First-principles data

Q: What does r2SCAN meta-GGA give for InS [Pnnm]?
A: The net magnetic moment is 0.00 μB/atom.

Q: What does r2SCAN meta-GGA give for orthorhombic GeSCl₂ [Pnna]?
A: The volume is 30.8 Å³/atom.

Task: estimate the r2SCAN meta-GGA result for Nb3Pd [Pm-3n].
Answer: share of the positive part of the expansion at 300 K that modes with a negative Grüneisen parameter cancel, by r2SCAN 0.00 %, mean linear thermal expansion at 300 K in the full quasi-harmonic approximation by r2SCAN 6.7 10⁻⁶/K and thermal stress on silicon for each kelvin (from the expansion by r2SCAN) 1.16 MPa/K

Task: estimate the PET-MAD, by classical dynamics result for Y2Ni2Al [Immm] (temperature: 800).
Answer: mean linear thermal expansion from 300 K to 800 K in dynamics under a universal potential 14.2 10⁻⁶/K

Task: estimate the r2SCAN meta-GGA result for orthorhombic UCoNi [Imma].
Answer: net magnetic moment 0.00 μB/atom

Q: What does r2SCAN+rVV10 give for rhombohedral GeAs₃S₆(011̄8) [R3]?
A: The surface energy is 0.23 J/m2.

Task: estimate the r2SCAN meta-GGA result for Lu3Pt2Ga9 [Imm2].
Answer: bulk modulus 96 GPa

Task: estimate the r2SCAN meta-GGA result for the (131) surface of TiWRe [Cmcm].
Answer: surface energy 3.22 J/m2

Q: What does r2SCAN meta-GGA give for trigonal TlPd₂Te₃ [P3̄m1]?
A: The theoretical band gap is 0.00 eV.

Task: estimate the HSE06 hybrid DFT result for Al4SiC4 [P63mc].
Answer: theoretical band gap 1.93 eV
When it is measured, the band gap is 2.5 eV (hexagonal wurtzite-type Al4SiC4, phase modulated spectroscopic ellipsometry).

Task: estimate the r2SCAN meta-GGA result for rhombohedral Y₂AsO [R3̄m].
Answer: bulk modulus 106 GPa

Q: What does Meep, on r2SCAN give for orthorhombic Mn₃Fe [Immm]?
A: The contrast of the mask's dense lines is 92.9 % and the mask's difference in best focus between two pitches is 13.1 nm.